Task: estimate the HSE result for trigonal Zn2STe in P3m1, no. 156.
Answer: volume 24.3 Å³ per atom

Q: What does HSEsol give for monoclinic Si2SnGe in Cc, no. 9 (-2% uniaxial strain along [001])?
A: The volume is 23.2 Å³ per atom.

Q: What does GGA-PBEsol give for cubic Zn3IrSn8 in Pm-3m, no. 221?
A: The volume is 23.5 Å³ per atom.

Task: estimate the GGA-PBEsol result for tetragonal Mn2AlGe in I4mm, no. 107.
Answer: volume 13.2 Å³ per atom

Task: estimate the HSE result for MgAl2HfO6 in R3.
Answer: volume 9.7 Å³ per atom

Task: estimate the DFT-LDA result for kesterite CuAgZnSnS4.
Answer: volume 20.2 Å³ per atom

Q: What does PET-OMAD-S (machine-learned potential) give for MgCu2HfTe4 in I-42m (-3% biaxial strain in the (001) plane)?
A: The volume is 28.6 Å³ per atom.

Task: estimate the MACE-MPA-0 (machine-learned potential) result for LuScSi in I4/mmm.
Answer: volume 21.9 Å³ per atom

Q: What does GGA-PBEsol give for Co4Al4SiGe3 in I4mm?
A: The volume is 13.7 Å³ per atom.

When RbTaO3 (C2/m) is measured, the volume is 16.53 Å³/atom (diffraction).
Task: estimate the GGA-PBEsol result for RbTaO3 in Pm-3m.
Answer: volume 13.0 Å³ per atom

Q: What does rigid-ion Morse (force field) give for trigonal Mg2CoO3 in P-3m1, no. 164?
A: The volume is 9.5 Å³ per atom.

Task: estimate the r²SCAN result for orthorhombic La2GeSi in Pmc21, no. 26.
Answer: volume 26.4 Å³ per atom